DFT results

- arsenic(V) fluoride (AsF₅) in I4/m, under 1.5 GPa pressure: LDA calculated band gap 3.5 eV
- Mg₂Zn in R32: revTPSS calculated band gap 0.0 eV
- CSnO₄ in P2₁: PBE calculated band gap 1.6 eV
- CdCl2 in Fm-3m: PBE+D3 calculated band gap 1.5 eV [measured: CdCl2 (R-3m): band gap 6.4 eV (single crystal, near-normal-incidence reflectance)]
- InAl₃N₄ in P6̄m2: GW (G₀W₀@PBEsol) calculated band gap 3.2 eV
- tetragonal perovskite strontium zirconium trioxide: PBE calculated band gap 3.7 eV
- GaAl₂P₃ in P3m1, with the lattice vectors of GaAl₂As₃: GW (G₀W₀@PBE) calculated band gap 1.9 eV
- TaWAs₂ in Pmm2, -3.6% isotropic strain within the (100) plane: r2SCAN calculated band gap 0.0 eV
- HfSnSe4 in P-3m1, on the lattice of HfSnS4: HSE06 calculated band gap 0.4 eV
- Ba₂ScTaO₆ in P4/mmm, with the lattice vectors of Ba₂AlTaO₆: HSE06 calculated band gap 2.3 eV [measured: unstrained Ba2ScTaO6 (Fm-3m): band gap 4.66 eV (powder, diffuse reflectance)]
- Ba₂ZrPbO₆ in I4/m: HSE06 calculated band gap 3.7 eV
- Ga₃AlP₃As in Amm2, -1.2% uniaxial strain parallel to [100]: PBE calculated band gap 1.2 eV
- Sn2TeO5 in C2/c: PBEsol calculated band gap 1.2 eV
- ZrTa3Si4 in Pmm2: revPBE calculated band gap 0.0 eV
- Ge₃Si in R3m: HSEsol (remark: doubtful: the step to a band edge, which was taken from another method's bands, may not hold here) calculated band gap 0.9 eV
- TaNbC₂ in P4/mmm, -1% isotropic strain within the (110) plane: optB88-vdW calculated band gap 0.0 eV
- indium monophosphide (InP), -2% uniaxial strain parallel to [111]: GW (G₀W₀@PBE) calculated band gap 1.2 eV [measured: unstrained InP (zincblende, F-43m): band gap 1.34 eV (300 K, direct)]
- In2PAs in Pmn21: r2SCAN calculated band gap 0.7 eV
- Al₄Sb₃P in P4̄3m: GLLB-SC calculated band gap 1.7 eV
- InAl2Sb3 in P3m1: PBE calculated band gap 0.8 eV
- Li₆NAs in P6̄m2: LDA calculated band gap 0.3 eV
- Mn₂SeTe in P2/m: HSEsol calculated band gap 1.3 eV [measured: Mn2SeTe (alloy, P63mc): band gap 2.7 eV (film, UV-visible optical transmission)]
- CrAlO₂Cl₂ in Pmm2, +1.5% uniaxial strain parallel to [010]: rev-vdW-DF2 calculated band gap 1.1 eV
- GaB₂N₃ in Imm2, -0.8% isotropic strain within the (001) plane: GW (G₀W₀@PBEsol) calculated band gap 4.1 eV
- Pd₄GeSi in P6̄m2, under 1.5 GPa pressure: PBE calculated band gap 0.0 eV
- B₆N₅P in Cm, -1.2% isotropic strain within the (001) plane: PBE calculated band gap 1.1 eV
- orthorhombic plumbous chloride, +1.5% isotropic strain within the (001) plane: PBE0@PBE calculated band gap 5.5 eV [measured: unstrained PbCl2 (orthorhombic, Pnma): band gap 4.88 eV (298 K)]
- WSSe, sheet, +2% in-plane uniaxial strain perpendicular to the shortest lattice vector: RPBE calculated band gap 1.6 eV
- CsAu₃O₂ in P3̄m1, -0.75% isotropic strain within the (101̄0) plane: HSE06@PBE calculated band gap 2.8 eV
- Ni₂NCl in P3m1: PBE calculated band gap 0.0 eV
- Pb₂SSe, sheet, with the lattice vectors of Sn₂SSe: LDA (VWN) (remark: doubtful: the k-points may have missed a band edge, or a crossing of bands) calculated band gap 0.5 eV
- InAl2As3 in P3m1, on the lattice of InAl2Sb3: B3PW91 calculated band gap 0.0 eV